Computed values

At the r²SCAN0 level, Zn2HgAsI3 (Pm) shows a theoretical direct band gap of 2.646 eV. According to GGA-PBEsol, Rb3LaF6 (C2/m) has an atomic volume of 22.4 Å³ per atom. According to GGA-PBEsol, Si7C (P-4m2) (-0.8% (110) biaxial strain) has an atomic volume of 17.1 Å³ per atom. At the AM05+U level, Cu3NbSe3Te (R3m) shows an atomic volume of 23.5 Å³ per atom. At the HSEsol level, TiZnGa (P-6m2) shows a Debye temperature from elastic constants of 496.4 K. At the LAK level, cadmium oxide (F-43m) shows an atomic volume of 17.2 Å³ per atom. Experimentally, CdO (Fm-3m) has a volume of 12.94 Å³/atom (diffraction). According to LDA, FeGa2Se4 (P-42m) (remark: not the ground state) has an atomic volume of 22.7 Å³ per atom. At the GGA-PBEsol level, GaAl2NP2 (P3m1) (-0.5% (0001) biaxial strain) shows an atomic volume of 16.7 Å³ per atom. At the PET-OMAD-S (machine-learned potential) level, BaAg2Te2 (I4/mmm) shows a bulk elastic modulus of 45 GPa. According to optPBE-vdW, HgZnS2 (Pmn2_1) has a formation energy per atom of -0.52 eV/atom. According to WC, orthorhombic VIr (uniaxial [010] strain of +1.2%) has an electronic density of states near the Fermi level (within about 0.2 eV) of 0.666 states/eV per atom and a mean Fermi velocity ⟨vF⟩ of 2.706 10⁵ m/s. According to LDA, stannite copper zinc germanium sulfide has an atomic volume of 17.7 Å³ per atom. At the HSE06 level, rocksalt zirconium nitride (uniaxial [111] strain of +3%) shows an electronic density of states near the Fermi level (within about 0.2 eV) of 0.285 states/eV per atom and a mean Fermi velocity ⟨vF⟩ of 11.40 10⁵ m/s. At the HSE06+D3(BJ) level, Ge2Sn3S7Se3 (P3m1) shows a formation energy per atom of -0.45 eV/atom. According to HSE06, tin diselenide (R-3m) (at 1.5 GPa) has a theoretical electronic band gap of 0.73 eV. When SnSe2 (P-3m1) at ambient pressure is measured, the band gap is 1.02 eV. According to PET-OMAD-S (machine-learned potential), NbPtGa (F-43m) has an atomic volume of 18.0 Å³ per atom. According to LDA, Te2Se (P6_3mc) has a theoretical electronic band gap of 0.17 eV. According to HSE06, CaThF6 (Fm-3m) has a lowest optical phonon frequency at Γ (imaginary shown as negative) of 32.83 cm-1. At the MS-PBEl level, PtAgCu3 (Cm) shows an atomic volume of 13.4 Å³ per atom. According to r²SCAN, SiSn (Imm2) has an atomic volume of 28.6 Å³ per atom. At the MACE-MPA-0 (machine-learned potential) level, CrGe (P213) (+1.5% biaxial strain in the (001) plane) (remark: without LO-TO splitting) shows an ω_max(Γ) of 245 cm-1. At the r²SCAN+SOC level, tetragonal SRO (I4/mcm) shows an electronic density of states near the Fermi level (within about 0.2 eV) of 0.254 states/eV per atom, a maximum atom-resolved spin moment of 1.422 Bohr magnetons and a magnitude of the largest atomic orbital magnetic moment of 0.031 Bohr magnetons. When SrRuO3 (perovskite, Pnma) is measured, the ordered moment is 1.4 μB (for Ru, neutron diffraction). According to TM, YInSc2Te2 (P4mm) (remark: doubtful: the cell and its end members may not have kept one structure) has an enthalpy of mixing ΔH_mix from the P4/nmm end members YScTe and InScTe of 51.99 meV/atom. According to DSH, MgZnO2 (Cmmm) has a theoretical electronic band gap of 5.26 eV. Experiment gives MgZnO2 (alloy, P63mc) a band gap of 4.5 eV (film).